DFT results

formula & space group & system & functional & remark & result & lab value \\
\hline
Al8 Hf2 Mg1 Zn1 & Imm2 & - & r2SCAN & - & formation energy -0.26 eV/atom & - \\
Al1 Fe1 Ir3 Li1 & P3m1 & - & r2SCAN & - & atomic volume 12.9 Å³/atom & - \\
Ba1 C12 S6 Ti15 & P-31m & - & r2SCAN & - & compression modulus 135 GPa & - \\
As1 Cu3 S2 Se2 & C2 & - & HSE06 & - & atomic volume 20.0 Å³/atom & - \\
Al2 Cu1 Li1 S4 & Pc & - & r2SCAN, averaged at 300 K, over all directions & - & average hole effective mass 5.68 m₀ & - \\
Ag2 O7 Ta2 & Fd-3m & - & r2SCAN & the magnetic order is undecided & max. atomic moment 0.74 Bohr magnetons; saturation magnetic polarisation Js 0.16 T; absolute value of the spin polarization at EF 54 %; ferromagnetic stabilization energy relative to the lowest competing magnetic order 0.0 meV per magnetic atom & - \\
Mg3 Si2 Y4 & P2/m & - & r2SCAN & - & shear modulus 35 GPa; Young's modulus of elasticity 85 GPa & - \\
S1 Se1 Zr3 & P4/nmm & (001) facet & r2SCAN+D4 & - & E_vac − EF 4.05 eV & - \\
Ag4 Ge2 Hg1 S7 & Cc & (001) facet & r2SCAN & - & surface energy 0.31 J/m² & - \\
telluropalladinite (Pd9Te4) & - & - & r2SCAN & - & compression modulus 108 GPa & - \\
Cu2SiO4 & I41/amd & (001) surface & r2SCAN+U & - & surface energy 1.27 J/m² & - \\
Nb11 Re1 Si24 & C222 & - & r2SCAN & - & atomic volume 14.4 Å³/atom & - \\
Be2 Cu1 Ga1 Hg2 Te6 & P21 & - & r2SCAN+rVV10 & - & volumetric mass density 6.63 g cm⁻³; E_compound − E_competing phases 30 meV per atom; crystal binding energy relative to isolated atoms 2.90 eV/atom & - \\
B1 Li1 Si1 & P63mc & (10-13) facet & r2SCAN & may be polar & surface energy 1.56 J/m² & - \\
Rb3Ca2SbO6 & C2/m & (131) surface & r2SCAN & - & surface energy 0.49 J/m² & - \\
CsSbSe2 & P21/c & - & r2SCAN & - & volumetric mass density 4.48 g cm⁻³; E_compound − E_competing phases 22 meV per atom; crystal binding energy relative to isolated atoms 2.89 eV/atom & - \\
La7 N32 Nb16 & Pm & - & r2SCAN & - & volumetric mass density 6.91 g cm⁻³; E_compound − E_competing phases 2 meV per atom; crystal binding energy relative to isolated atoms 6.47 eV/atom; DOS at the Fermi level 0.14 per eV per atom & - \\
C2 In2 Ta3 & P63/mmc & - & r2SCAN & - & volumetric mass density 12.13 g cm⁻³; crystal binding energy relative to isolated atoms 6.75 eV/atom; DOS at the Fermi level 0.32 per eV per atom & - \\
Cl1 Dy1 O1 & P4/nmm & - & r2SCAN+rVV10 & - & formation energy -3.56 eV/atom & formation enthalpy -986.2 kJ/mol (powder, average of published experimental values) \\
Ta2 Te1 W1 & P4/nmm & - & r2SCAN+rVV10 & - & atomic volume 20.0 Å³/atom & - \\
Dy1 La1 O3 & Pnma & (100) facet & r2SCAN+rVV10 & 4f levels left out & semilocal EA 0.88 eV; VBM depth below vacuum (semi-local functional) 5.83 eV & - \\
Ga1 Se1 & P-3m1 & - & vdW-DF-cx & - & volumetric mass density 5.04 g cm⁻³; E_compound − E_competing phases 5 meV per atom & Ga1 Se1 (phase not stated): density 5.03 g/cm³ (298 K) \\
B4 Cd2 Ti3 & P-3m1 & face: (0 0 1) & r2SCAN+rVV10 & - & area fraction of {0001} facets in the Wulff shape 43 % & - \\
La2 O2 S3 Sn1 & Pnma & - & r2SCAN+rVV10 & - & net magnetization 0.00 μB per atom & - \\